Computed values

## GeSb2Te4 (I-4m2, no. 119)
PBE results
average volume per atom: 32.8 Å^3/atom

## Ba4O15PbSn5 (P4/mmm, no. 123), +6.75% shear strain between [100] and [001]
LAK results
effective mass of electrons: 0.24 m_0

## alpha-quartz GeO2 (P3221), +3% biaxial strain in the (0001) plane
PBEsol results
remark: without LO-TO splitting
maximum zone-center phonon frequency (no LO-TO splitting): 908 cm^-1
expt.: unstrained GeO2 (P3121): highest zone-centre phonon 960 cm⁻¹ (Raman)

## ITl (F-43m, no. 216)
PBE results
static dielectric constant κ: 6.5
expt.: ITl (orthorhombic, Cmcm): static permittivity 20.7 (293 K, at 10 kHz)